Calculations on Fe2CoMn2 (I4mm) with GGA-PBEsol yield a formation energy of 0.08 eV/atom.

Calculations on ordered Ge0.5Sn1.5C3 (Cm) with GGA-PBE yield a mean distance from the Sn site to its first shell of neighbours of 2.485 Å.

In the lab, unstrained Se (P3221) shows a volume of 27.10 Å³/atom (diffraction). With PBE+D3(BJ), we obtain for trigonal Se (P3_221) (under uniaxial strain of -4.5% in the [1-100] direction) a volume of 23.9 Å³/atom.

Calculations on Ba2HfCrO6 (P4/mmm) with GGA-PBE yield a volume of 13.7 Å³/atom.

With GGA-PBEsol, we obtain for BaFe2SnO6 (R3) a magnetic moment of 0.00 μB/atom.

Calculations on CsKAgSbCl6 (F-43m) with GGA-PBE yield a calculated band gap of 1.34 eV.

With RPBE, we obtain for Mn2P (P-62m) (FM state) a formation energy of -0.51 eV/atom.

With PET-OMat-S+D3(BJ) (machine-learned potential), we obtain for SnPtS4 (C2/m) (under uniaxial strain of -1.5% in the [001] direction) an energy relative to the unstrained cell of 1.891 meV/atom and a uniaxial stress, positive in tension of -1.934 GPa.

Experimentally, Ga0.5Al1.5O3 (alloy, R-3c) has a band gap of 7.88 eV (film, XPS energy-loss onset). With GGA-PBEsol, we obtain for ordered Ga0.5Al1.5O3 (R-3) (under uniaxial strain of +3% in the [0001] direction) a calculated smallest direct gap of 4.323 eV.

With GGA-PBEsol, we obtain for a 2D slab of WS2 a mean in-plane Young's modulus of the sheet of 152.1 N/m.

Calculations on NbRu3Al2 (Cmmm) with GGA-PBEsol yield a density of states within about 0.2 eV of the Fermi level of 0.364 states/eV per atom.

Experiment gives Na2HgO2 (I4/mmm) a volume of 15.58 Å³/atom (diffraction). With PET-OMat-S (machine-learned potential), we obtain for Na2HgO2 (I4/mmm) a volume of 16.1 Å³/atom.

Calculations on NbW2CN2 (P3m1) (P = 8 GPa) with LAK yield a calculated band gap of 0.00 eV.

With DFT-LDA, we obtain for ordered PbS0.875Se0.125 (Fmm2) a volume of 24.3 Å³/atom.

With GGA-PBE, we obtain for ordered Sr0.5Ca0.5TiO3 (P4/mmm) (remark: doubtful: it includes the strain energy of another functional's geometry) a formation energy of -3.20 eV/atom.

Experimentally, unstrained GaPO4 (P3121) has a band gap of 7.1 eV. Calculations on α-GaPO4 (biaxially strained by +2% in the (0001) plane) with HSE06@PBE yield a calculated band gap of 6.22 eV.

With PBE+U, we obtain for Mn5ZnO8 (F-43m) a volume of 11.6 Å³/atom.

With r²SCAN, we obtain for TlGeBrI2 (Cm) an electron effective mass of 0.23 m_e.

With LAK, we obtain for Pd3Ni (C2/c) a magnetic moment of 0.50 μB/atom.

Calculations on Na3Cu5O4 (Cm) (biaxially strained by -2.4% in the (001) plane) with GGA-PBEsol yield a calculated smallest direct gap of 0.816 eV.

Calculations on Cd3Zn3Se2Te4 (P3m1) with HSE06@PBE yield a calculated smallest direct gap of 0.857 eV.

Calculations on Al2NP (P-6m2) with MACE-MPA-0+D3(BJ) (machine-learned potential) (remark: without LO-TO splitting) yield a highest zone-center phonon of 699 cm-1.

In experiments on unstrained NbNO (P21/c), the volume is 10.65 Å³/atom (diffraction). With GGA-PBEsol, we obtain for NbNO (I4_1md) (under uniaxial strain of -1% in the [110] direction) a volume of 13.0 Å³/atom.

With GGA-PBE, we obtain for tetragonal CsReO4 (I4_1/amd) (remark: doubtful) a mean distance to the nearest neighbour of 1.991 Å.